First-principles data

As$_{2}$BeGeNa$_{2}$ (P3m1); DFT (LDA); average volume per atom 20.3 Å³/atom
NNbO$_{2}$Sr (I4/mcm); revPBE0; calculated band gap 2.08 eV [experimental value: band gap = 1.8 eV (perovskite, powder, UV-vis diffuse reflectance spectroscopy)]
PtSe$_{2}$Te$_{2}$Ti (Cm); r2SCAN+rVV10; density 7.435 g/cm3; average nearest-neighbor distance 2.546 Å; lattice parameter a 13.84 Å; b lattice parameter 3.748 Å; cell length c 6.311 Å; ∠(a, c) of the conventional cell 116.5 °
CuGeLa (P$\bar{6}$m2), +1.5% biaxial strain parallel to (0001), zero out-of-plane strain; vdW-DF3-opt1; lowest optical phonon frequency at Γ (imaginary shown as negative) 93.73 1/cm
Ga$_{3}$IrScSn$_{2}$Y$_{2}$ (Amm2); MS-PBEl (remark: doubtful: it includes the strain energy of another functional's geometry); ΔH$_{f}$ -0.75 eV per atom
AgIn$_{3}$Pt (P2/m); SCAN; DOS within ~0.2 eV of E$_{F}$ 0.242 states/eV per atom
AuCu$_{5}$Sn$_{6}$ (C2/m), +2.25% [001]/[010] shear strain; DFT-PBEsol (remark: doubtful); strain energy 0.712 meV atom⁻¹
CuO$_{3}$Si (Pmma); mBEEF (remark: not the ground state); maximum local spin moment 0.718 Bohr magnetons
MgO$_{6}$Ta$_{2}$ (Cmmm); DFT-PBEsol; ΔH$_{f}$ -2.91 eV per atom
BaBrSbSr (R3m), lattice fixed to that of BaSrSbI; DFT (r2SCAN); polycrystalline shear modulus in the Voigt-Reuss-Hill approximation 4.24 GPa; Hill-averaged Young's modulus 11.65 GPa; C11 33.24 GPa; C12 13.55 GPa; C13 6.81 GPa
ordered Hf$_{2}$Mo$_{0.5}$W$_{0.5}$Pb (P4/mmm), +1% (100) biaxial strain; DFT-PBEsol (remark: doubtful); strain energy 1.688 meV atom⁻¹
Co$_{2}$O$_{3}$ (Ia$\bar{3}$); DFT-PBEsol; ΔH$_{f}$ -1.03 eV per atom
GeCO4 (I-4); DFT-PBEsol (remark: doubtful); directional harmonic mean hole mass ⟨1/m$_{h}$*⟩⁻¹ 3.749 mₑ
D019 Ir$_{3}$W, +6.75% [11$\bar{2}$0]/[1$\bar{1}$00] shear strain; DFT-PBEsol; DOS within ~0.2 eV of E$_{F}$ 0.554 states/eV per atom; strain energy 47.60 meV atom⁻¹; shearing stress 15.51 GPa
CdTe$_{7}$Zn$_{6}$ (R3m); Stillinger-Weber (force field); lowest optical phonon frequency at Γ (imaginary shown as negative) 22.71 1/cm
Al$_{3}$CoGe$_{2}$Sc$_{3}$ (P$\bar{6}$2m); PET-OMat-S (machine-learned potential); bulk modulus B 100 GPa
Al$_{3}$Ru$_{4}$Ti (Cmcm); MACE-MPA-0 (machine-learned potential); bulk modulus B 193 GPa
Co$_{4}$InPt$_{5}$ (P4/mmm); DFT (LDA); DOS within ~0.2 eV of E$_{F}$ 1.115 states/eV per atom; DOS spin polarization near E$_{F}$ -57.12 %; polycrystalline shear modulus in the Voigt-Reuss-Hill approximation 94.34 GPa; Hill-averaged Young's modulus 251.2 GPa; C11 434.4 GPa; C12 126.1 GPa
ordered Zr$_{0.75}$Hf$_{0.25}$Se$_{0.5}$Te$_{1.5}$ (P2/m), +2.4% biaxial strain parallel to (010), zero out-of-plane strain; v2-sregTM; DOS within ~0.4 eV of E$_{F}$ 0.244 states/eV per atom
Ti4Ga2GeC (P-3m1); DFT-PBEsol; ΔH$_{f}$ -0.59 eV per atom
BiLuO$_{3}$ (R3c); PBEsol+D3(BJ); CBM effective mass 1.01 mₑ
Pb$_{3}$Se$_{5}$TeZn$_{3}$ (P3m1); DFT-PBEsol; calculated band gap 0.53 eV
AlBN$_{2}$ (R3m), lattice fixed to that of GaBN$_{2}$; PET-OMAD-S (machine-learned potential) (remark: without LO-TO splitting); highest phonon wavenumber at q = 0 (without LO–TO splitting) 967 1/cm
zincblende GaSb; DFT-PBEsol; Vickers hardness (empirical model) 4.649 GPa; longitudinal acoustic velocity (polycrystalline average) 4.103 km/s; transverse wave speed c$_{T}$ in a polycrystalline solid 2.350 km/s; Debye temperature (elastic) 254.4 K [experimental value: Knoop hardness = 4.5 GPa, longitudinal speed of sound = 4.26 km/s (298 K), transverse speed of sound = 2.52 km/s, Debye temperature = 266 K]
Cs$_{3}$H$_{3}$MoO$_{3}$ (R3), -1% axial strain in the [1$\bar{1}$00] direction; DFT-PBEsol; strain energy 0.235 meV atom⁻¹; σ (uniaxial, tension positive) -0.309 GPa
Co$_{5}$Fe (Cmmm); DFT (LDA) (remark: doubtful: it includes the strain energy of another functional's geometry); ΔH$_{f}$ 0.08 eV per atom
Fe$_{3}$Gd$_{4}$ReSi$_{4}$ (I$\bar{4}$2m); PET-OMat-S (machine-learned potential) (remark: without LO-TO splitting); highest phonon wavenumber at q = 0 (without LO–TO splitting) 386 1/cm
HgI (I4/mmm), external pressure of 1 GPa; rev-vdW-DF2; directional harmonic mean hole mass ⟨1/m$_{h}$*⟩⁻¹ 0.418 mₑ
Cs$_{2}$HgSe$_{2}$ (C2/m); r2SCAN+D4; CBM effective mass 0.41 mₑ
C$_{4}$Cr$_{4}$NW (R$\bar{3}$m); DFT-PBEsol; DOS within ~0.2 eV of E$_{F}$ 0.799 states/eV per atom; DOS spin polarization near E$_{F}$ 27.97 %; maximum local spin moment 1.377 Bohr magnetons
ordered TiNiGe$_{0.25}$Si$_{0.75}$ (Pm), +1% axial strain in the [100] direction; DFT (r2SCAN); calculated band gap 0.00 eV
wurtzstannite Cu$_{2}$S$_{4}$SnZn, external pressure of 12 GPa; GAM; calculated direct band gap 0.976 eV